With HSE06@PBE, we obtain for orthorhombic perovskite NaTaO3 (Pnma, orthorhombic) (at 6 GPa) a calculated bandgap of 4.7 eV. In the lab, NaTaO3 (perovskite, Pnma) at ambient pressure shows a band gap of 4.0 eV (powder, solid-state synthesis at 850 °C).

With HSEsol, we obtain for CrSBr (Pmmn, orthorhombic) (at 4 GPa) a calculated bandgap of 1.5 eV. Experimentally, CrSBr (FeOCl-type layered, Pmmn) at ambient pressure has a band gap of 1.54 eV (scanning tunnelling spectroscopy).

Calculations on CaF2 (Fm-3m) (-2% biaxial strain in the (001) plane) with PBE (remark: doubtful: it includes the strain energy of another functional's geometry) yield an E_strained − E_unstrained of 15.76 meV per atom.

Calculations on CaAgCoAs2 (I-4m2, tetragonal) with r²SCAN (remark: doubtful: it includes the strain energy of another functional's geometry) yield a ΔEf of -0.4 eV per atom.

With PBEsol, we obtain for PbSiSb2 (P3m1, trigonal) a density of 6.236 g/cm3, an average nearest-neighbor distance ⟨dNN⟩ of 2.778 Å, an a-axis lattice constant of 4.675 Å, a lattice parameter c of 6.737 Å and an average nearest-neighbor distance at the 8-coordinate Sb site of 3.246 Å.

Calculations on TiTaSi2 (Pmmm, orthorhombic) with PW91 yield a V/N of 15 Å³ per atom.

With PBEsol, we obtain for Pb3ZnS4 (R-3m, rhombohedral) (at 4 GPa) an a-axis lattice constant of 3.922 Å, a lattice parameter c of 39.22 Å, a density of 7.774 g/cm3, an average nearest-neighbor distance ⟨dNN⟩ of 2.756 Å, a shortest Pb–neighbor distance in the first coordination shell of 2.862 Å and a largest Pb–ligand distance in the first coordination shell of 2.888 Å.

Calculations on ordered Ge0.5Si2.5N4 (Pm, monoclinic) (+3% [010] uniaxial strain) with PET-OMAD-S (machine-learned potential) yield a V/N of 11 Å³ per atom.

Calculations on Si2GeO6 (C2, monoclinic) (+1% [010] uniaxial strain) with PBE yield a largest Ge–ligand distance in the first coordination shell of 1.747 Å.

With AM05, we obtain for CaMgAsI (Pmm2, orthorhombic) (+1% (001) biaxial strain) a V/N of 37 Å³ per atom.

Calculations on CdSiN2 (P-6m2, hexagonal) (fixed HgSiN2 cell) with PBE+D3(BJ) yield a N(E) within ~0.2 eV of EF of 0.501 states/eV per atom and an average band velocity magnitude at EF of 3.719 10⁵ m/s.

Calculations on Cu2ZnHfSe4 (I-4, tetragonal) (under uniaxial strain of +2% in the [001] direction, other dimensions fixed) with PBEsol yield a calculated min. direct gap of 1.269 eV.

With PBEsol, we obtain for ordered Sn0.5Ge0.5N (Ima2, orthorhombic) (-0.75% (001) biaxial strain) a V/N of 14 Å³ per atom.

Calculations on Si2N2O (Cmc21) with HSE06@PBE yield a calculated min. direct gap of 6.398 eV.

Calculations on ordered Ga0.75Al0.25P (R3m, rhombohedral) with HSEsol yield a calculated bandgap of 2.1 eV.

Calculations on Ca2MgZn3O6 (R3) (-3% biaxial strain in the (0001) plane, other dimensions held) with PBEsol yield an average electron effective mass of 0.26 m_0.